Simulation summary

1. Al4AsS3 (I4/mmm), +3.6% uniaxial strain along [001]: DFT-r2SCAN lowest q = 0 optical phonon frequency ν_opt (minus sign if imaginary) -132.3 cm^-1
2. CaCo2Si2 (I4/mmm), on the lattice of CaAg2Si2: DFT-PBEsol directionally averaged resistivity–mean free path product 13.22 10⁻¹⁶ Ω m², resistivity–mean free path product in the basal plane 12.44 10⁻¹⁶ Ω m², c-axis resistivity scaling figure of merit (ρ0λ) 15.11 10⁻¹⁶ Ω m²
3. BaSbO3 (R-3, rhombohedral): QSGW calculated Eg (direct) 3.643 eV; vs experiment: BaSbO3 (breathing-distorted cubic perovskite, Fm-3m): smallest direct gap 2.54 eV (powder, 300 K, diffuse reflectance spectroscopy)
4. AuRu2Hf3 (P4/mmm, tetragonal): DFT-HSE06 K0 184 GPa
5. AuPtLaMg (R3m, rhombohedral): N12 volume 22 Å³/atom
6. InY3N (Pm-3m, cubic): DFT-PBEsol density 6.088 g cm⁻³, average distance from each atom to its closest neighbor 2.577 Å, lattice parameter a 4.761 Å, average distance from the Y site to its 2 nearest neighbors 2.380 Å
7. WMoO6 (Pma2, orthorhombic): DFT (LDA) (remark: doubtful: it includes the strain energy of another functional's geometry) formation energy referenced to the Pbcm phases of WO3 and MoO3 2.237 meV atom⁻¹
8. Ru2LaGeP (I4mm, tetragonal): mBEEF DOS within ~0.2 eV of EF 0.414 states/eV per atom
9. chalcopyrite LiInTe2 (I-42d): DFT-r2SCAN density 4.687 g cm⁻³, average distance from each atom to its closest neighbor 2.779 Å, lattice parameter a 6.492 Å, unit cell dimension c 12.67 Å, average distance from the Li site to its 4 nearest neighbors 2.769 Å; vs experiment: density 4.87 g/cm³ (tetragonal), a = 6.419, c = 12.486 Å (tetragonal)
10. CrNiF6 (R-3, rhombohedral), at the lattice parameters of NiMoF6: DFT-r2SCAN (remark: without LO-TO splitting) highest Γ-point phonon frequency 568 cm^-1
11. MoW4Nb (P3m1, trigonal): PET-OMat-S (machine-learned potential) (remark: without LO-TO splitting) highest Γ-point phonon frequency 250 cm^-1
12. CoMoNb2 (P4/mmm, tetragonal), [001] axis strained uniaxially by +1.2%: TASK DOS within ~0.2 eV of EF 0.604 states/eV per atom, average electron speed at the Fermi level 4.121 10⁵ m/s, spin polarisation near the Fermi level 39.75 %, largest local spin magnetic moment μ_spin 1.773 Bohr magnetons
13. MgLa2 (P4/mmm): r²SCAN+D3(BJ) DOS within ~0.2 eV of EF 1.166 states/eV per atom
14. Li4W5Ta (Cmmm, orthorhombic): DFT-PBEsol vt (polycrystal) 1.725 km/s, θD from the mean sound velocity 229.0 K
15. SnHgAsSb (R3m, rhombohedral): BEEF-vdW volume 34 Å³/atom
16. CuMg2Pt3 (P-3m1, trigonal): DFT-PBEsol (remark: without LO-TO splitting) highest Γ-point phonon frequency 323 cm^-1
17. GeGa2O4 (Ama2), +1% biaxial strain in the (010) plane: DFT-r2SCAN (remark: without LO-TO splitting) highest Γ-point phonon frequency 876 cm^-1
18. InS (Pnnm, orthorhombic), under biaxial strain of -0.8% in the (001) plane: DFT-HSE06 (remark: doubtful: the result may owe much to the strain of another method's geometry) calculated Eg (direct) 2.542 eV; vs experiment: unstrained InS (orthorhombic, Pnnm): smallest direct gap 2.58 eV (single crystal, 10 K, optical absorption)
19. ZrMgO3 (R3c, rhombohedral): DFT-PBEsol ΔHf -3.2 eV atom⁻¹
20. GaCs2Cl5 (I4mm, tetragonal): PET-OMAD-S (machine-learned potential) elastic modulus C44 7.33 GPa, Poisson's ratio (Voigt–Reuss–Hill average) 0.301, longitudinal sound velocity vl (polycrystalline) 2.337 km/s, vt (polycrystal) 1.247 km/s, θD from the mean sound velocity 128.9 K
21. PdPtRhNb (I-4m2, tetragonal): DFT (LDA) ΔHf -0.5 eV atom⁻¹
22. NiCoRuW (Pmmm, orthorhombic), +3% equibiaxial strain in (001), other strain components zero: PET-OMat-S (machine-learned potential) energy relative to the unstrained structure 40.26 meV atom⁻¹, mean in-plane normal stress in the tension-positive convention 15.82 GPa
23. Mo2ZrSe8 (C2/m, monoclinic): HSE06+D3(BJ) ΔHf -0.4 eV atom⁻¹
24. Rh3Co3Nb2 (Fmmm, orthorhombic): PET-OMat-S (machine-learned potential) G_Hill 129.9 GPa, aggregate Young's modulus Y (VRH) 324.8 GPa, highest zone-center phonon frequency of the computed cell 255.5 cm^-1, formation energy referenced to the Pm-3m phases of NbRh3 and NbCo3 22.06 meV atom⁻¹, Poisson's ratio (Voigt–Reuss–Hill average) 0.250, longitudinal sound velocity vl (polycrystalline) 6.166 km/s
25. Co2CsP2 (I4/mmm, tetragonal), uniaxial ε_[001] = +1.6%, ε⊥ = 0: DFT-r2SCAN DOS within ~0.2 eV of EF 0.444 states/eV per atom, energy relative to the unstrained structure 1.328 meV atom⁻¹, uniaxial tensile stress (negative in compression) 1.345 GPa
26. AlGa5As4Sb2 (P3m1, trigonal): WC (remark: doubtful: it includes the strain energy of another functional's geometry) ΔHf -0.2 eV atom⁻¹
27. RhZrLiGe (F-43m, cubic): DFT-PBEsol (remark: doubtful) electron effective mass 5.28 m₀
28. PdZrSi2 (R-3m, rhombohedral): PET-OMat-S (machine-learned potential) K0 137 GPa
29. SnGaMn (I4mm, tetragonal), under biaxial strain of +1% in the (001) plane: LDA (VWN) net magnetic moment μ 0.0 Bohr magnetons per atom
30. Pb2CaBr6 (R-3m, rhombohedral): r²SCAN+rVV10 ΔHf -1.7 eV atom⁻¹
31. Al2In3NAs4 (R3m, rhombohedral): DFT-PBEsol ΔHf -0.2 eV atom⁻¹
32. Al3Fe2 (P-3m1, trigonal): DFT-PBEsol (remark: not the ground state) net magnetic moment μ 0.7 Bohr magnetons per atom